First-principles data

PtPdNi2 (space group R3m) / DFT-r2SCAN / net moment 0.52 μB per atom
Ni (space group I4/mmm) / WC / density of states within about 0.2 eV of the Fermi level 1.381 states/eV per atom / mean Fermi velocity 3.253 10⁵ m/s / spin polarisation near the Fermi level -70.03 % / largest spin moment on one atom 0.632 μB [expt.: Ni (Fm-3m): ordered moment = 0.6 μB (for Ni, reduced to saturation at 0 K)]
trigonal Mo4S3Se3Te2 (space group P3m1), +1.6% biaxial strain in the (0001) plane / PBE+D3(BJ) / strain normal to the (0001) plane -0.611 %
rhombohedral KBe2BO3F2 (space group R-3c) / SevenNet-0 (machine-learned potential) / energy relative to the R32 structure 0.020 meV/atom
trigonal Na2Ga2Se3Te (space group P3m1) / PET-MAD-S 1.6 (machine-learned potential) (remark: doubtful: it includes the strain energy of another functional's geometry) / energy of formation -0.74 eV per atom
trigonal ordered Mg0.5Zn0.5O (space group P3m1), -1.5% biaxial strain in the (0001) plane / DFT-PBEsol / lowest optical phonon at the zone centre (negative if imaginary) 124.5 cm⁻¹ / mean electronic relative permittivity 3.775
orthorhombic ordered InP0.25As0.75 (space group Cmm2) / r²SCAN+D3(BJ)-ATM / volume 27.5 Å³ per atom
Rb2Ag2SiGeO6 (space group C2) / DFT-r2SCAN / energy of formation -1.66 eV per atom
LiCuBr2 (space group P-4m2) / PBE+D3(BJ) / lattice constant a 4.127 Å / lattice constant c 5.140 Å / density 4.368 g/cm³ / mean distance to the nearest neighbour 2.483 Å / shortest distance from Li to its first shell of neighbours 2.483 Å / longest distance from Li to its first shell of neighbours 2.483 Å
YbC6 (space group P63/mmc), -1.5% biaxial strain in the (0001) plane / PET-OMat-S (machine-learned potential) (remark: without LO-TO splitting) / top optical phonon 1568 cm⁻¹ [expt.: unstrained YbC6 (stage-1 graphite intercalation compound, P63/mmc): highest zone-centre phonon = 1515 cm⁻¹ (300 K, micro-Raman)]
tetragonal Pb2ZrNbO6 (space group P4mm) / AM05 (remark: doubtful: it includes the strain energy of another functional's geometry) / energy relative to the P4/mmm structure -11.89 meV/atom
Sc2O3 (space group R-3c) / DFT-PBEsol / static permittivity 20.4 [expt.: Sc2O3 (Ia-3): static permittivity = 14]
trigonal Ti4Al2CN (space group P-3m1), -1.2% biaxial strain in the (10-10) plane / DFT-PBEsol / volume 13.0 Å³ per atom
8H-SiC (space group P6_3mc), started as P63mc / DFT-r2SCAN / bulk modulus 227 GPa [expt.: SiC (3C, F-43m): bulk modulus = 227 GPa (Raman)]
trigonal TaSbCl (space group P3m1) / PBE+D3(BJ) / mean Fermi velocity 5.461 10⁵ m/s
tetragonal CaZnO2 (space group P-4m2) / optB88-vdW / volume 13.3 Å³ per atom
trigonal Ba5NiSn3O12 (space group P31m) / DFT-r2SCAN / largest spin moment on one atom 1.540 μB
CoCuAl3 (space group I4mm) / DFT-PBE / density of states within about 0.2 eV of the Fermi level 0.421 states/eV per atom
Heusler LaAg2In, +3% biaxial strain in the (110) plane / vdW-DF-C09 / volume 23.2 Å³ per atom [expt.: unstrained LaAg2In (Fm-3m): volume = 22.90 Å³/atom (diffraction)]
rhombohedral Ba4HfO6 (space group R-3c), -0.5% biaxial strain in the (0001) plane / DFT-PBE / volume 18.4 Å³ per atom
monoclinic ScAlB2N4 (space group Pm), -1% uniaxial strain along [001] / DFT-PBEsol / volume 8.5 Å³ per atom
rhombohedral ordered InP0.5Sb0.5 (space group R3m), +2% biaxial strain in the (0001) plane / PET-OMat-S (machine-learned potential) / volume 32.3 Å³ per atom
Mg3Zn2S5 (space group Immm), -3% uniaxial strain along [010] / HSE06@PBE / theoretical band gap 2.18 eV
tetragonal Sr2TiRuO6 (space group P4/mmm), at 4 GPa / DFT-PBE / change in volume -2.182 %
tetragonal La2ZnVO6 (space group P4/mmm) / DFT-PBE (remark: doubtful: it includes the strain energy of another functional's geometry) / energy of formation -2.64 eV per atom
rock-salt InAs (space group Fm-3m) / GFN1-xTB (tight binding) / elastic constant C11 297.7 GPa / elastic constant C12 -8.28 GPa / elastic constant C44 -6.30 GPa
TiWO5 (space group Pmn21), +0.75% biaxial strain in the (100) plane / DFT-PBE / theoretical smallest direct gap 1.764 eV
GeBi2Se2Te2 (space group I-4m2), at 8 GPa / DFT-PBE / change in volume -12.95 %
monoclinic Mn2CoNi (space group P2/m), +1.2% biaxial strain in the (001) plane / SevenNet-0 (machine-learned potential) / volume 10.8 Å³ per atom
cubic NiGeC (space group F-43m), on the lattice of NiSiC / MACE-MPA-0 (machine-learned potential) (remark: without LO-TO splitting) / top optical phonon 315 cm⁻¹
Pb4Zr2Sb2O13 (space group Imm2), -2.4% uniaxial strain along [100] / rSCAN / theoretical band gap 1.86 eV
TiNbW2Co8 (space group P3m1), +1.5% biaxial strain in the (11-20) plane / DFT-PBEsol / theoretical band gap 0.00 eV